Formula; Symmetry; Case; expt.; Method; Result
Sn3O4; P21/c; Ga substituting for Sn (3-fold site), 1 in 12; Sn3O4 (P21/c): band gap = 2.61 eV (nanostructure, diffuse reflectance); HSE12s; "theoretical max. energy gap near EF 1.081 eV; theoretical energy gap between occupied and unoccupied states 1.081 eV; total spin magnetic moment of the cell 1 μB"
SrRuZnP; No. 129; neutral V_{Ru}, 32 atoms per supercell; -; vdW-DF2; DOS near EF (about ±0.4 eV) 0.464 states/eV per atom